Re2C (P63/mmc): calculated and measured properties

Lattice constant c
- expt.: 9.858 Å (powder XRD)
- calculated, revPBE+D3: 9.829 Å
- calculated, rev-vdW-DF2: 9.87 Å
- calculated, vdW-DF2: 10.08 Å
- calculated, r²SCAN: 9.844 Å
- calculated, GGA-PBE: 9.897 Å
- calculated, MS2: 9.818 Å
- calculated, PBE0: 9.785 Å
- calculated, GGA-PBEsol: 9.832 Å
- calculated, r2SCAN+D3: 9.827 Å
- calculated, optB86b-vdW: 9.869 Å
- calculated, vdW-DF-cx: 9.846 Å
- calculated, RPBE: 9.929 Å
- calculated, HSE: 9.788 Å
- calculated, LDA: 9.779 Å

Bulk modulus
- expt.: 405 GPa (powder XRD under compression)
- expt.: 375 GPa (single crystal, single-crystal XRD under compression)
- calculated, GGA-PBEsol: 430 GPa
- calculated, HSE: 450 GPa
- calculated, r²SCAN: 425 GPa
- calculated, PET-OMAD, Reuss's bound at 300 K, on a structure that the potential relaxed and DFT didn't: 395 GPa
- calculated, PBE0: 452 GPa
- calculated, LDA: 446 GPa
- calculated, vdW-DF-cx: 424 GPa
- calculated, GGA-PBE: 402 GPa
- calculated, PET-OMat, Reuss's bound at 300 K, on a structure that the potential relaxed and DFT didn't: 369 GPa
- calculated, revPBE: 393 GPa
- calculated, r2SCAN+D3: 434 GPa
- calculated, r2SCAN+rVV10: 434 GPa
- calculated, BEEF-vdW: 393 GPa
- calculated, PET-MAD, Reuss's bound at 300 K, on a structure that the potential relaxed and DFT didn't: 360 GPa

Lattice constant a
- expt.: 2.842 Å (powder XRD)
- calculated, PBE0: 2.836 Å
- calculated, HSE: 2.834 Å
- calculated, r2SCANh: 2.84 Å
- calculated, LDA: 2.82 Å
- calculated, GGA-PBE: 2.858 Å
- calculated, B3LYP: 2.872 Å
- calculated, r2SCAN+D3: 2.838 Å
- calculated, rev-vdW-DF2: 2.851 Å
- calculated, HSEsol: 2.821 Å
- calculated, r²SCAN: 2.847 Å
- calculated, r2SCAN+D4: 2.841 Å
- calculated, GGA-PBEsol: 2.839 Å
- calculated, RPBE: 2.868 Å
- calculated, optB88-vdW: 2.866 Å